Computed values

When CsZnF3 in Pm-3m is calculated with HSE03, the computed band gap is 5.9 eV.
When Fe₂O₁₄P₄Sr in P1̄ is calculated with r²SCAN, the magnetic moment is 0.0 μB per atom.
Measurements on AgCu (amorphous) find a density of 9.75 g/cm³ (metallic glass). We ran r²SCAN on AgCu in P3m1 and found that its lattice constant a is 2.769 Å, its lattice constant c is 8.801 Å, its density is 9.739 g/cm³, its mean distance to the nearest neighbour is 2.606 Å, its shortest distance from Cu to its first shell of neighbours is 2.490 Å and its longest distance from Cu to its first shell of neighbours is 2.769 Å.
When MgPb₂S₂Se in P3̄m1 (biaxial ε∥ = +1%, (0001) plane) is calculated with GGA-PBEsol, the volume is 24 Å³ per atom.
When BaLiO₆PrTe in F4̄3m is calculated with HSE03 (remark: doubtful), the magnetic moment is 0.2 μB per atom.
We ran LDA on Hg₃S₂Se in I4̄m2 (remark: doubtful) and found that its elastic constant C44 is 22.08 GPa, its Poisson's ratio (Hill average) is 0.394, its longitudinal speed of sound in a polycrystal is 3.229 km/s, its transverse speed of sound in a polycrystal is 1.351 km/s and its elastic Debye temperature is 153.7 K.
We ran LDA on Pb2TeS in R-3m and found that its shear modulus (Hill average) is 31.05 GPa, its Young's modulus (Hill average) is 78.59 GPa, its elastic constant C11 is 96.79 GPa, its elastic constant C12 is 29.60 GPa and its elastic constant C13 is 43.51 GPa.
We ran GFN1-xTB (tight binding) on O₂Ru in P4₂/mnm (-3.6% biaxial (001) strain at constant perpendicular cell length) and found that its energy relative to the unstrained cell is 34.49 meV/atom and its mean in-plane stress, positive in tension is -16.34 GPa.
When AlO₃Y in R32 is calculated with GGA-PBE, the computed smallest direct gap is 4.424 eV.
We ran HSE on O₅RuW in P4/mmm and found that its computed band gap is 0.0 eV.
In experiments on unstrained H2O5SZn (C2/c), the volume is 9.83 Å³/atom (diffraction). We ran PBEsol+D3(BJ) on H₂O₅SZn in P1̄ (biaxial ε∥ = -2.4%, (100) plane) and found that its volume is 9 Å³ per atom.
We ran B3LYP on SiSn in Imm2 and found that its computed band gap is 0.7 eV.
When TaSiGe2 in P-4m2 is calculated with r²SCAN+SOC (remark: doubtful: it includes the strain energy of another functional's geometry), the formation energy is 0.7 eV per atom.
When WMo3N4 in P-6m2 is calculated with GGA-PBE, the volume is 10 Å³ per atom.
When Mn₂Ni₃Zn in P4/mmm is calculated with GGA-PBEsol, the volume is 12 Å³ per atom.
We ran PBE+D3 on GaLi₃ in Fm3̄m and found that its volume is 15 Å³ per atom.
When As₃In₆P₂Sb in P3m1 (+3% biaxial (0001) strain at constant perpendicular cell length) is calculated with rev-vdW-DF2, the density of states within about 0.4 eV of the Fermi level is 0.496 states/eV per atom.
We ran LDA on Y3Sc2GaN6 in Cm and found that its computed smallest direct gap is 0.773 eV.
When MoN₂W in Imm2 ([010] axis strained uniaxially by -2.4%) is calculated with GGA-PBE, the computed band gap is 0.0 eV.
We ran GGA-PBE on a sheet of HfSSe (+3.2% uniaxial strain along a shortest lattice vector, other dimensions held) and found that its hole mass (harmonic mean over directions) is 0.201 m_e, its energy relative to the unstrained cell is 9.188 meV/atom and its uniaxial stress, positive in tension is 2.254 N/m.
When I₂Sr in Fm3̄m is calculated with MACE-MPA-0 (machine-learned potential), the shear modulus (Hill average) is 4.58 GPa, the Young's modulus (Hill average) is 12.94 GPa, the elastic constant C11 is 52.44 GPa, the elastic constant C12 is 10.49 GPa, the elastic constant C44 is 0.35 GPa and the Poisson's ratio (Hill average) is 0.412.
When CaHfO₆PbSn in F4̄3m is calculated with LAK, the computed smallest direct gap is 4.102 eV.
When Al₅GaP₆ in Cm (biaxial ε∥ = +1%, (100) plane) is calculated with GLLB-SC, the computed band gap is 2.6 eV.
We ran GGA-PBE on Ba₂O₆SnZr in P4/mmm and found that its electron effective mass is 0.30 electron masses.
We ran MACE-MPA-0 (machine-learned potential) on AgCu₂Ga in F4̄3m and found that its lowest optical phonon at the zone centre (negative if imaginary) is 108.1 cm⁻¹.
When GeN₈Si₃Sn₂ in Pm (biaxial ε∥ = -3%, (001) plane) is calculated with GGA-PBEsol, the volume is 12 Å³ per atom.
When Bi₂GaIn in P4/mmm (biaxial ε∥ = +1.5%, (001) plane) is calculated with PET-OMat-S (machine-learned potential) (remark: doubtful: it relaxed to a cell whose proportions differ from the given one's by over 8%), the energy relative to the unstrained cell is 1.916 meV/atom and the mean in-plane stress, positive in tension is 0.732 GPa.
When Al₄CoNi₃ in R3 is calculated with AM05, the density of states at the Fermi level is 0.680 states/eV per atom.
When S₂SeZn₃ in P3m1 (biaxial ε∥ = +1.5%, (0001) plane) is calculated with GGA-PBEsol, the electron effective mass is 0.14 electron masses.
As measured, unstrained AgO3Ta (R3c) has a volume of 12.10 Å³/atom (diffraction). When defect pyrochlore AgO₃Ta (biaxial ε∥ = -2.4%, (110) plane) is calculated with r²SCAN, the volume is 14 Å³ per atom.
When O₁₂Re₃W in Pmm2 ([100] axis strained uniaxially by -0.8%) is calculated with rVV10 (remark: doubtful), the density of states within about 0.4 eV of the Fermi level is 0.338 states/eV per atom.
We ran r²SCAN on AlCNbTi in P3̄m1 and found that its volume is 14 Å³ per atom.